Q: What does r2SCAN give for Hg5S3Te2 (space group R3m)?
A: The volume per atom is 29.6 Å³/atom.

Task: estimate the PET-OMAD-S (machine-learned potential) result for Sc2S3 (space group C2/m).
Answer: volume per atom 20.4 Å³/atom

Task: estimate the DD-r²SCANH result for r-BN (space group R3m) (at 4.5 GPa).
Answer: calculated direct band gap 7.169 eV
In experiments on BN (hexagonal layered, P63/mmc), the smallest direct gap is 6.36 eV (film, 300 K, photocurrent excitation spectroscopy).

Q: What does OFR2 give for Ti2CS (space group R3m) (remark: doubtful: the average over energy may be far from the value at the Fermi level itself, and can even change the other way)?
A: The electronic DOS in a window of about ±0.2 eV centered on the Fermi energy is 0.171 states/eV per atom.

Task: estimate the N12-SX result for FeAuF6 (space group R-3) (+1.6% biaxial strain in the (10-10) plane, other dimensions held).
Answer: largest local spin magnetic moment μ_spin 4.142 μ_B

Q: What does MS0 give for Sb4SeS (space group P-1) (remark: doubtful: it includes the strain energy of another functional's geometry)?
A: The formation enthalpy is 0.02 eV atom⁻¹.

Q: What does HSE06 give for HP-Bi2O3 (space group P31c) (-1.6% (0001) biaxial strain)?
A: The calculated direct band gap is 2.704 eV, the strain energy per atom is 2.856 meV/atom and the average of the two in-plane principal stresses (tension taken as positive) is -1.760 GPa.
As measured, unstrained Bi2O3 (β, tetragonal, P-421c) has a band gap of 2.58 eV.

Q: What does GW (G0W0 from HSE06) give for chalcopyrite SnZnAs2 (-0.5% (001) biaxial strain)?
A: The calculated direct band gap is 0.785 eV.
Measurements on unstrained SnZnAs2 (chalcopyrite, I-42d) find a band gap of 0.73 eV (at Γ).

Task: estimate the r2SCAN result for LiK2Cs3Sb2 (space group R-3m).
Answer: static εr 13.1

Q: What does mBEEF give for SiO2 (space group Cc) (+0.8% biaxial strain in the (010) plane)?
A: The volume per atom is 15.5 Å³/atom.
In experiments on unstrained SiO2 (Cc), the volume is 14.74 Å³/atom (diffraction).

Task: estimate the GFN1-xTB (tight binding) result for Ge2Si (space group I-4m2).
Answer: volume per atom 23.5 Å³/atom

Q: What does HSE06 give for SrZnO2 (space group R-3m)?
A: The calculated Eg is 3.88 eV.
When SrZnO2 (Pnma) is measured, the band gap is 3.95 eV (nanostructure, optical absorption edge).

Q: What does r²SCAN+rVV10 give for TiHfSe2Te2 (space group P3m1)?
A: The volume per atom is 26.5 Å³/atom.

Q: What does PET-OMat-S (machine-learned potential) give for AlCuAgIr (space group F-43m)?
A: The formation enthalpy is -0.22 eV atom⁻¹.

Q: What does r2SCAN give for Zn6Cu2Ag2LuLa (space group Imm2) ((010) plane strained biaxially by +1.6%, remaining dimensions unchanged)?
A: The electronic DOS in a window of about ±0.4 eV centered on the Fermi energy is 0.464 states/eV per atom, the strain energy per atom is 5.487 meV/atom and the average of the two in-plane principal stresses (tension taken as positive) is 3.017 GPa.

Task: estimate the r2SCAN result for Ga3BP4 (space group P-4m2) (remark: without LO-TO splitting).
Answer: top zone-centre optical mode 645 cm⁻¹

Task: estimate the HSEsol result for KIF2 (space group P6_3/mmc).
Answer: calculated direct band gap 2.926 eV

Q: What does r2SCAN give for GaInScN3 (space group P3m1)?
A: The formation enthalpy is -0.74 eV atom⁻¹.

Q: What does r2SCAN give for CdMgGe2P3As (space group P1) (uniaxial strain ∥ [010]: +1.5%)?
A: The cell length a is 5.769 angstrom, the lattice constant b is 5.921 angstrom, the lattice parameter c is 6.761 angstrom, the density is 4.064 g/cm³, the mean distance to the closest neighbouring atom is 2.403 angstrom and the shortest As–neighbor distance in the first coordination shell is 2.430 angstrom.

Q: What does r2SCAN give for CuIr (space group I4_1/amd)?
A: The electronic DOS in a window of about ±0.2 eV centered on the Fermi energy is 0.867 states/eV per atom, the Fermi velocity averaged over the Fermi surface is 3.125 10⁵ m/s, the intraband plasma frequency ωp (isotropic average) is 4.758 eV, the Drude ħω_p (ab-plane component) is 5.033 eV, the c-axis Drude plasma frequency is 4.155 eV and the ρ0λ averaged over transport directions is 9.152 10⁻¹⁶ Ω m².

Q: What does PET-OMat-S (machine-learned potential) give for Ta3Si2 (space group P4/mbm)?
A: The incompressibility is 206 GPa.

Q: What does PBEsol give for Mg2Ba2P2O (space group P6_3/mmc)?
A: The volume per atom is 23.1 Å³/atom.

Q: What does LDA give for CaCs2Cl4 (space group I4/mmm)?
A: The volume per atom is 32.3 Å³/atom.

Task: estimate the r²SCAN+rVV10 result for 3R-AlCuO2 (+2% (10-10) biaxial strain).
Answer: volume per atom 10.1 Å³/atom
Experimentally, unstrained AlCuO2 (R-3m) has a volume of 10.04 Å³/atom (diffraction).